{"formula": "GeSi7", "sg": "R3m", "case": "-1.5% biaxial strain in the (0001) plane", "xc": "LDA", "length of lattice vector a [Å]": 3.788, "lattice constant c [Å]": 37.89, "mass per unit volume [g cm⁻³]": 2.849, "mean NN distance [Å]": 2.330, "minimum first-shell distance around Ge [Å]": 2.343, "longest Ge–X distance (X = first-shell neighbor) [Å]": 2.381}
{"formula": "Ni2PdPtSi4", "sg": "No. 6", "case": "+0.8% biaxial strain in the (010) plane", "xc": "PBEsol", "length of lattice vector a [Å]": 5.385, "b [Å]": 3.392, "lattice constant c [Å]": 5.834, "mass per unit volume [g cm⁻³]": 8.277, "mean NN distance [Å]": 2.325, "minimum first-shell distance around Si [Å]": 2.300}
{"formula": "AuF4Sc", "sg": "No. 65", "case": "at 1 GPa", "xc": "PBEsol", "length of lattice vector a [Å]": 7.602, "b [Å]": 7.949, "lattice constant c [Å]": 3.147, "mass per unit volume [g cm⁻³]": 5.552, "mean NN distance [Å]": 2.069, "mean bond length between the Au site and its 6 nearest neighbours [Å]": 2.499}
{"formula": "AgBa2Si3", "sg": "No. 70", "case": "-1.2% uniaxial strain along [001]", "xc": "PBE", "length of lattice vector a [Å]": 8.662, "b [Å]": 15.02, "lattice constant c [Å]": 19.61, "mass per unit volume [g cm⁻³]": 4.863, "mean NN distance [Å]": 2.772, "minimum first-shell distance around Ba [Å]": 3.371, "experiment": "AgBa2Si3 (Fddd): a = 8.613, b = 14.927, c = 19.639 Å (diffraction, on the paper's own axes)"}
{"formula": "CdSe5Zn4", "sg": "No. 160", "xc": "PBEsol", "length of lattice vector a [Å]": 4.041, "lattice constant c [Å]": 49.84, "mass per unit volume [g cm⁻³]": 5.432, "mean NN distance [Å]": 2.455, "minimum first-shell distance around Se [Å]": 2.432, "longest Se–X distance (X = first-shell neighbor) [Å]": 2.620}
{"formula": "GaN5Sr6", "sg": "No. 193", "xc": "PBEsol", "length of lattice vector a [Å]": 6.630, "lattice constant c [Å]": 12.90, "mass per unit volume [g cm⁻³]": 4.500, "mean NN distance [Å]": 2.345, "experiment": "a = 6.667, c = 13 Å (173 K, diffraction)"}
{"formula": "HfN2Nb", "sg": "No. 187", "case": "at 15 GPa", "xc": "PBEsol", "length of lattice vector a [Å]": 2.976, "lattice constant c [Å]": 5.416, "mass per unit volume [g cm⁻³]": 11.97, "mean NN distance [Å]": 2.177, "minimum first-shell distance around Hf [Å]": 2.209, "longest Hf–X distance (X = first-shell neighbor) [Å]": 2.209}
{"formula": "YRe2SiC", "sg": "Cmcm", "case": "+1.5% uniaxial strain along [100]", "xc": "PBEsol", "length of lattice vector a [Å]": 3.973, "b [Å]": 10.75, "lattice constant c [Å]": 7.193, "mass per unit volume [g cm⁻³]": 10.84, "mean NN distance [Å]": 2.191, "minimum first-shell distance around C [Å]": 1.929}